[DFT-HSE06] rhombohedral InAlPSb (space group R3m), +2% (0001) biaxial strain, out-of-plane dimension fixed: computed lowest direct band-gap energy E_dir = 0.501 eV
[PBE+D3(BJ)] trigonal BiLuO3 (space group P3m1): me* = 0.41 m_0
[DFT-PBE] rhombohedral NiCoSi4 (space group R-3m): formation energy per atom = -0.44 eV atom⁻¹
[DFT-PBE] cubic calcium titanium trioxide (space group Pm-3m) (remark: without LO-TO splitting): highest-frequency Γ mode without LO–TO splitting = 559 cm-1
[DFT-PBEsol] beta-Mg3As2 (space group P-3m1), +2% biaxial strain in the (10-10) plane: me* = 0.25 m_0
[PBEsol0] orthorhombic In5P2As3 (space group Imm2): computed bandgap = 0.93 eV [measured: In5P2As3 (alloy, F-43m): band gap = 0.79 eV (film, 77 K, photoluminescence)]
[PET-OMat-S (machine-learned potential)] tetragonal Cd5S2Se2Te (space group I-4m2) (remark: without LO-TO splitting): highest-frequency Γ mode without LO–TO splitting = 251 cm-1
[SCAN] rhombohedral RuIr3O8 (space group R-3), biaxial ε∥ = -1.6%, (0001) plane: computed bandgap = 0.00 eV
[MACE-MPA-0 (machine-learned potential)] orthorhombic Al5N2P3 (space group Imm2): bulk modulus K = 106 GPa
[MS2] tetragonal SnZnO2 (space group P4mm) (remark: doubtful: it includes the strain energy of another functional's geometry): formation energy per atom = -1.08 eV atom⁻¹
[PW91] trigonal Zr4Al2CN (space group P-3m1): DOS within ~0.2 eV of EF = 0.368 states/eV per atom
[MACE-MPA-0 (machine-learned potential)] hexagonal gallium monophosphide (space group P6_3mc), at 10 gigapascals: average volume per atom = 19.0 Å³ per atom [measured: GaP (F-43m) at ambient pressure: volume = 20.24 Å³/atom (diffraction)]
[DFT (LDA)] tetragonal SrAlS2F (space group P4/mmm): arithmetic mean of the Voigt and Reuss shear moduli = 61.76 GPa, Young's modulus (Voigt–Reuss–Hill average) = 151.4 GPa, elastic modulus C11 = 170.9 GPa, elastic modulus C12 = 66.08 GPa, elastic modulus C13 = 43.50 GPa, elastic modulus C33 = 181.2 GPa
[DFT-PBE] MnFe2PdNi8 (space group P4mm): unit cell dimension a = 3.606 Å, lattice constant c = 10.73 Å, theoretical density = 8.836 g/cm^3, average nearest-neighbor distance ⟨dNN⟩ = 2.513 Å, shortest Pd–X distance (X in the first shell) = 2.550 Å, first-shell Pd bond distance (max.) = 2.596 Å
[HSE06@PBE] HfO2 (space group P42/nmc), +1% uniaxial strain along [001]: computed lowest direct band-gap energy E_dir = 6.556 eV [measured: unstrained HfO2 (phase not stated): smallest direct gap = 5.9 eV]
[DFT-PBE] K2CaC2O6 (space group R-3m), -1.5% biaxial strain in the (0001) plane, other dimensions held (remark: without LO-TO splitting): highest-frequency Γ mode without LO–TO splitting = 1400 cm-1 [measured: unstrained K2CaC2O6 (R-3m): highest zone-centre phonon = 1401 cm⁻¹ (Raman spectroscopy)]